DFT results

According to HSE06 hybrid DFT, Y4Si12O5 in No. 164 has a computed VBM–CBM gap of 1.28 eV.

At the r2SCAN+rVV10 level, ordered Ga0.5Al1.5Te3 in No. 1 shows a computed VBM–CBM gap of 0.87 eV.

According to r2SCAN+rVV10, ScIn2S4 in P1 has a computed VBM–CBM gap of 1.81 eV.

In the lab, CuAlS2 (chalcopyrite, I-42d) shows a band gap of 3.5 eV (direct). At the DD-r2SCANH with spin-orbit coupling level, CuAlS2 in No. 26 shows a computed VBM–CBM gap of 3.35 eV.

According to HSE06 hybrid DFT, Li2Cu7NbV2Te12 in Cmm2 has a computed VBM–CBM gap of 0.94 eV.

At the HSE06 hybrid DFT level, CsTaF6 in No. 148 shows a computed VBM–CBM gap of 8.63 eV.

According to HSE06 hybrid DFT, GaAl2GeO5N in No. 8 has a computed VBM–CBM gap of 3.83 eV.

At the r2SCAN+rVV10 level, Sr(NH3)2Te in No. 70 shows a computed VBM–CBM gap of 2.31 eV.

According to HSEsol, Cs4NaSn8TeI3Cl16 in No. 1 has a computed VBM–CBM gap of 2.96 eV.

According to r2SCAN+rVV10, Tl6Ti2O6S in No. 11 has a computed VBM–CBM gap of 1.48 eV.

At the HSE06 hybrid DFT level, CuB3P2S2 in No. 115 shows a computed VBM–CBM gap of 1.21 eV.

As measured, YNbO4 (C2/c) has a band gap of 4.4 eV (transmittance). According to HSEsol, fergusonite YNbO4 has a computed VBM–CBM gap of 5.17 eV.

According to HSE06 hybrid DFT, Ba6Sr3Pb3Cu6Sn6Sb2S32 in No. 146 has a computed VBM–CBM gap of 2.14 eV.

According to r2SCAN meta-GGA, Ni4Al3Ge in No. 229 has a computed VBM–CBM gap of 0.00 eV.

At the r2SCAN+U level, Zn3NiO4 in Cmc21 shows a computed VBM–CBM gap of 1.01 eV.

According to DD-r2SCANH with spin-orbit coupling, BaMg2Bi2 in P-3m1 has a computed VBM–CBM gap of 0.80 eV.

At the r2SCAN meta-GGA level, MgGeAs2 in No. 115 shows a computed VBM–CBM gap of 0.00 eV.

At the r2SCANh level, Zn3BeS4 in No. 160 shows a computed VBM–CBM gap of 3.84 eV.

According to HSE06 hybrid DFT, ThCuPSe in No. 156 has a computed VBM–CBM gap of 1.68 eV.

At the HSE06 hybrid DFT level, CsSn2GeSb3 in No. 62 shows a computed VBM–CBM gap of 0.97 eV.

Experiment gives NaSbTe2 (alloy, Fm-3m) a band gap of 0.47 eV. At the HSE06 hybrid DFT level, NaSbTe2 in Fd-3m shows a computed VBM–CBM gap of 1.35 eV.

At the r2SCAN meta-GGA level, CuTaW2Te6 in No. 36 shows a computed VBM–CBM gap of 0.45 eV.

At the HSE06 hybrid DFT level, IrAlSi6 in R-3 shows a computed VBM–CBM gap of 0.00 eV.

At the r2SCAN meta-GGA level, PdIBr in No. 19 shows a computed VBM–CBM gap of 0.91 eV.

At the r2SCAN+rVV10 level, BaZrCl6 in No. 148 shows a computed VBM–CBM gap of 4.02 eV.

At the HSE06 hybrid DFT level, SiS2 in No. 14 shows a computed VBM–CBM gap of 4.08 eV.

At the HSE06 hybrid DFT level, BiSbSe3 in No. 160 shows a computed VBM–CBM gap of 0.59 eV.

When CuGaS2 (I-42d) is measured, the band gap is 2.53 eV. At the DD-RSH-CAM with spin-orbit coupling level, chalcopyrite CuGaS2 in I-42d shows a computed VBM–CBM gap of 2.79 eV.

At the HSE06 hybrid DFT level, Ag2PdPtS4 in No. 10 shows a computed VBM–CBM gap of 0.61 eV.

According to r2SCAN+rVV10, NaBeP in No. 129 has a computed VBM–CBM gap of 1.92 eV.

According to HSEsol, ZnSi2PN5 in No. 36 has a computed VBM–CBM gap of 4.14 eV.

In experiments on RbH (Fm-3m), the optical gap is 4.91 eV (at an unstated temperature, by optical transmission). At the HSE06 hybrid DFT level, RbH in No. 194 shows a computed VBM–CBM gap of 3.77 eV.